compound  space group  case  theory  remark  top optical phonon [cm⁻¹]  expt.
CsCl-type ruthenium monosilicide  -  -  PBEsol  without LO-TO splitting  236  -
hexagonal close-packed rhodium metal  -  -  PW91  without LO-TO splitting  247  -
TiW  Cmmm, orthorhombic  -  EAM (force field)  without LO-TO splitting  285  -
Nb2AsP  Imm2, orthorhombic  -1% biaxial strain parallel to (001)  PBE  without LO-TO splitting  372  -
germanium phosphide  -  freestanding sheet, under an in-plane biaxial strain of +1.5%  PET-OMAD-S (machine-learned potential)  without LO-TO splitting  366  -
NiSi2  Fm-3m  +1.8% shear strain between [001] and [110]  PBEsol  without LO-TO splitting  337  -
BST50  Amm2, orthorhombic  +3% biaxial strain parallel to (001)  PBEsol  without LO-TO splitting  631  -
MgCdZnO3  P3m1, trigonal  uniaxial strain ε = -0.75% along [1-100]  CHGNet 0.3.0 (machine-learned potential)  without LO-TO splitting  517  -
CdHgSeTe  R3m, rhombohedral  -  Stillinger-Weber (force field)  without LO-TO splitting  240  -
SnSi3CGe3  Pmm2, orthorhombic  -  PET-OMAD-S (machine-learned potential)  without LO-TO splitting  704  -
LaBiIn2O6  R32  -  r²SCAN  without LO-TO splitting  641  -
IrCu  Pm-3m, cubic  -  PET-OMAD-S (machine-learned potential)  without LO-TO splitting  245  -
HfSiC2  P63mc, hexagonal  -  MACE-MPA-0 (machine-learned potential)  doubtful: it relaxed to a cell whose proportions differ from the given one's by over 8%; without LO-TO splitting  684  -
LiO  P42/mmc  -  MACE-MPA-0 (machine-learned potential)  without LO-TO splitting  620  LiO (P63/mmc): highest zone-centre phonon = 790 cm⁻¹ (powder, Raman)
SnSiC2  P63mc  -  SevenNet-l3i5 (machine-learned potential)  without LO-TO splitting  863  -
NiCu2  Fm-3m, cubic  -  PBEsol  without LO-TO splitting  274  -